DFT results

wilkmanite (Ni3Se4) [C2/m]
functional: RPBE
remark: on (001)
double-layer capacitance (RPBE): 13.7 μF/cm²
RPBE potential of zero charge U_PZC: 0.24 V

WN2 [P6422], neutral N vacancy, N-rich
functional: r2SCAN
formation enthalpy: 2.43 eV

quaternary Heusler MnFeCoGa [F-43m]
functional: r2SCAN
remark: the magnetic order is undecided
net spin moment: 0.00 Bohr magnetons per atom
lab value: saturation moment per atom 0.8025 μB (5 K, SQUID magnetometry)

Nb7Ga [Im-3m], neutral Nb vacancy (V_Nb), Nb-rich
functional: r2SCAN
formation enthalpy: 2.44 eV

La4Ti3O12 [R-3], O interstitial (O_i)
functional: r²SCAN, against HSE06's band edges
donor transition level below the conduction band minimum: 3.31 eV
acceptor ionization energy: 2.35 eV
depth ΔE of the deepest defect level from the closer of Ec and Ev: 2.22 eV

9R-BaSiO3, Na in an interstitial position (Na_i)
functional: the study of a defect (r²SCAN, against HSE06's band edges)
defect formation energy E_f (EF at midgap, most favorable chemical potentials): 3.22 eV
midgap interstitial formation energy E_form relative to the elemental phase: 2.53 eV

Ca2ZnO3 [Cmc2_1], (110) facet
functional: r2SCAN
surface energy σ: 0.90 J/m2

La16Ga16O47S [Imm2]
functional: HSE06
calculated E_gap: 4.67 eV

MgHg2Se2S [Cmc2_1], (310) facet
functional: r²SCAN+rVV10
surface energy σ: 0.37 J/m2

RbAsF6 [R-3]
functional: r²SCAN+rVV10
D_calc: 3.98 g/cm3
E_hull (compound itself excluded from the hull): -267 meV/atom
cohesive energy (E_coh): 3.85 eV/atom

Cu8Sn [I4/mmm]
functional: r2SCAN
signed spin polarisation of the current (majority +, minority −): 0.00 %
lowest Drude plasma frequency in any crystal direction: 7.40 eV
max. eigenvalue of the ωp tensor: 7.57 eV
ρλ figure of merit: 9.0 10⁻¹⁶ Ω m²
product of bulk resistivity and mean free path along the most favourable axis: 8.4 10⁻¹⁶ Ω m²
ρ0λ along the worst transport axis: 9.3 10⁻¹⁶ Ω m²

Nd2CuIn3 [P3m1]
functional: r2SCAN
V/N: 25.4 Å^3/atom